Calculated properties

## chalcopyrite LiInTe2, cell and ions relaxed in r2SCAN+rVV10
r²SCAN0 results
calculated minimum vertical gap between the valence and conduction bands: 3.20 eV
experiment: band gap = 1.5 eV (tetragonal, direct)

## ThOSe (P4/nmm, no. 129)
HSE06, corrected for spin-orbit coupling results
calculated bandgap: 1.29 eV
experiment: band gap = 1.65 eV (single crystal, single-crystal optical absorption)

## Heusler Co2MnSi (Fm-3m)
vdW-DF2 results
Co spin moment: 1.07 Bohr magnetons
Mn spin moment: 2.93 Bohr magnetons
experiment: ordered moment = 0.75 μB (Heusler, for Co), ordered moment = 3.6 μB (L21, for Mn)

## BaZnOS (Cmcm, no. 63), at the r2SCAN geometry
G0W0 from r²SCAN results
calculated minimum vertical gap between the valence and conduction bands: 4.21 eV

## witherite (BaCO3)
PET-MAD (a learned potential that was trained on r²SCAN), at its own relaxed structure and not DFT's results
formation enthalpy: -2.47 eV/atom
experiment: formation enthalpy = -1220 kJ/mol (298 K)

## eulytite (Bi4Si3O12)
HSEsol results
calculated minimum vertical gap between the valence and conduction bands: 5.41 eV
experiment: optical gap = 4.35 eV (single crystal, transmission cut-off wavelength)

## Na7Co2O6 (C2/c, no. 15), at the r2SCAN geometry
HSE results
calculated minimum vertical gap between the valence and conduction bands: 1.54 eV

## Zn2MoO4(SeO3) (P21, no. 4)
r²SCAN results
length of lattice vector a: 5.146 Å
cell parameter along the b axis: 8.321 Å
unit cell dimension c: 7.228 Å
lattice parameter β: 98.66 deg

## zincblende InAs (F-43m, no. 216)
revPBE results
formation enthalpy: -0.23 eV/atom
experiment: formation enthalpy = -57.74 kJ/mol (298 K)

## BeAl2O4 (Pnma, no. 62)
BLYP results
electronic dielectric constant: 3.11

## InGaO3 II
optB86b-vdW results
length of lattice vector a: 3.343 Å
unit cell dimension c: 12.136 Å
experiment: a = 3.31, c = 12.039 Å (diffraction)

## aeschynite-type CaTa2O6
revPBE+D3 results
static dielectric constant ε0: 43.0
experiment: CaTa2O6 (phase not stated): static permittivity = 21.2 (microwave dielectric ceramic)

## rocksalt UN
GGA-PBE results
length of lattice vector a: 4.863 Å
experiment: a = 4.889 Å (polycrystal, 92.2% dense, X-ray diffraction)

## Ba3Er2P4S16 (Pbcn, no. 60), at the r2SCAN geometry
G0W0 from r²SCAN results
remark: 4f levels left out
calculated minimum vertical gap between the valence and conduction bands: 4.17 eV

## WTe2 (Pmn21, no. 31)
BLYP results
remark: it relaxed far from the starting structure
W spin moment: 0.00 Bohr magnetons

## O3-LiVO2
GGA-PBEsol results
length of lattice vector a: 2.803 Å
unit cell dimension c: 14.770 Å
experiment: a = 2.841, c = 14.75 Å (layered)

## double perovskite Sr2YTaO6
GGA-PBE results
remark: of the electrons alone, at long wavelengths
refractive index: 2.09
refractive index anisotropy (Δn): 0.0112

## Be3Al2Si6O18 (P6/mcc, no. 192)
HSEsol results
static dielectric constant ε0: 5.2
experiment: static permittivity = 6.75 (beryl)

## Bi6Cu3S10I (Pnma, no. 62), at the r2SCAN geometry
PBEsol-1/2 results
calculated minimum vertical gap between the valence and conduction bands: 1.46 eV

## AgBiP2S6 (P-1, no. 2)
r²SCAN-L results
mean atomic volume: 23.0 Å³/atom
experiment: volume = 21.67 Å³/atom (293 K, diffraction)

## lorándite TlAsS2
r²SCANh results
formation enthalpy: -0.34 eV/atom

## Tl3AsSe3 (R3m, no. 160)
HSE results
calculated bandgap: 1.43 eV
experiment: band gap = 1.3 eV

## Na3WO4Cl (P4/nmm)
r²SCAN+D4 results
length of lattice vector a: 7.439 Å
unit cell dimension c: 5.289 Å
experiment: a = 7.518, c = 5.36 Å (293 K, diffraction)

## orthorhombic Sb2Se3 (Pnma, no. 62)
revPBE results
remark: it relaxed far from the starting structure; without LO-TO splitting
highest optical phonon frequency at Γ: 228 cm^-1
experiment: highest zone-centre phonon = 213 cm⁻¹ (at 300 K, by Raman spectroscopy, on a single crystal)

## HgIn2Te4 (I-42m)
optB86b-vdW results
bulk modulus: 28 GPa
experiment: bulk modulus = 29.9 GPa (defect stannite, single crystal, 77 K or room temperature, ultrasonic pulse superposition)

## RbTiO(PO4) (Pna21)
r²SCAN results
bulk modulus: 90 GPa

## wolframite-type MgWO4 (P2/c)
vdW-DF3-opt2 results
calculated minimum vertical gap between the valence and conduction bands: 3.39 eV
experiment: band gap = 4.06 eV (wolframite, direct, optical absorption)

## Cs2TeI6 (Fm-3m, no. 225)
PBE0 results
formation enthalpy: -0.90 eV/atom

## elpasolite Cs2NaBiCl6
RPBE results
length of lattice vector a: 11.389 Å
experiment: a = 10.843 Å (298 K, diffraction)

## rocksalt MgS
BLYP results
static dielectric constant ε0: 20.6
experiment: static permittivity = 11 (rock salt)

## tetragonal Na3SbS4
r²SCAN+rVV10 results
mean atomic volume: 22.7 Å³/atom
experiment: volume = 23.39 Å³/atom (diffraction)

## PbTaSe2 (P-6m2, no. 187)
GGA-PBE results
mean atomic volume: 24.9 Å³/atom
experiment: volume = 23.96 Å³/atom (diffraction)